Simulation summary

We ran WC on a nanosheet of Hf2Zr2P4I3Cl and found that its calculated band-gap energy is 1.11 eV.
We ran DFT-LDA on CdCoTe2 [R3m] (remark: not the ground state) and found that its calculated band-gap energy is 0.00 eV.
When a (100) film of OsSb2 (about 9 Å thick) is calculated with HSEsol, the calculated band-gap energy is 0.00 eV.
When the (110) surface of InN [F-43m] (8.8 Å film) is calculated with GGA-PBEsol, the calculated band-gap energy is 0.46 eV. As measured, bulk InN (zincblende, F-43m) has a band gap of 0.61 eV (direct).
When a nanosheet of diantimony tritelluride [R-3m] (3-layer slab) is calculated with HSE, the calculated band-gap energy is 0.42 eV. As measured, bulk Sb2Te3 (layered quintuple-layer structure, R-3m) has a band gap of 0.2 eV (scanning tunneling spectroscopy).
We ran PBEsol+D3(BJ) on a nanosheet of C2As2Te [P-3m1] (2-layer slab) and found that its calculated band-gap energy is 0.00 eV.
When ordered In0.5Ga0.5Se [P-3m1] is calculated with HSE06@PBE, the calculated band-gap energy is 1.08 eV.
When a nanosheet of orthorhombic germanium(II) selenide (1-layer-thick film) is calculated with r²SCAN, the calculated band-gap energy is 1.30 eV. As measured, GeSe (Pnma) has a band gap of 1.26 eV (nanostructure, 4 layers, diffuse reflectance).